crystal & symmetry & system & functional & remark & result & lab value \\
\hline
tetragonal Rb$_{2}$CaH$_{4}$ & I4/mmm & (110)-plane biaxial strain: -3% & WC & without LO-TO splitting & highest phonon wavenumber at q = 0 (without LO–TO splitting) 1205 cm⁻¹ & - \\
orthorhombic AlPb$_{2}$NbO$_{6}$ & Amm2 & Amm2 ordered phase, 67% dissimilar pairs & rev-vdW-DF2 & doubtful & CBM effective mass 1.41 mₑ & - \\
HfGe2SiO8 & C2 & - & HSE06@PBE & - & calculated E$_{g}$^dir 6.067 eV & - \\
cubic Ba$_{3}$CaH$_{8}$ & Pm-3m & - & HSE06@PBE & - & calculated E$_{gap}$ 1.36 eV & - \\
rhombohedral Y$_{2}$Sc$_{2}$GaN$_{5}$ & R3m & - & PET-OMat-S (machine-learned potential) & - & ΔH$_{f}$ -1.44 eV atom⁻¹ & - \\
monoclinic Ge$_{2}$SiN$_{4}$ & P2$_{1}$/m & (001)-plane biaxial strain: -1.5% & PBE & doubtful & strain energy E$_{s}$ 6.575 meV atom⁻¹ & - \\
MoS$_{2}$ (molybdenum(IV) sulfide) & - & two-dimensional structure, -2.4% in-plane biaxial strain & RPBE & - & minimum optical phonon frequency ω$_{min}$ at the Γ point (imaginary modes negative) 276.1 cm⁻¹ & - \\
CdF2 & - & sheet & PBEsol & - & ionisation energy 8.76 eV & - \\
MgZn3O4 & Amm2 & - & PBE & - & calculated E$_{g}$^dir 1.298 eV & Mg0.25Zn0.75O (alloy, wurtzite, P63mc): band gap 3.8 eV (film, 300 K, optical absorption) \\
orthorhombic Pb$_{3}$SnTe$_{4}$ & Cmmm & - & LDA & - & θ$_{D}$^el 206.4 K & - \\
tetragonal Fe$_{5}$PtNi$_{4}$ & P4/mmm & - & PBEsol & - & density of states N(E) averaged over approximately E$_{F}$ ± 0.2 eV 0.652 states/eV per atom; spin polarization near the Fermi level -44.48 %; largest local magnetic moment (spin contribution) 2.640 μB & - \\
cubic Ba$_{2}$LaTaO$_{6}$ & Fm-3m & - & GW (G0W0@PBE) & - & calculated E$_{g}$^dir 4.850 eV & - \\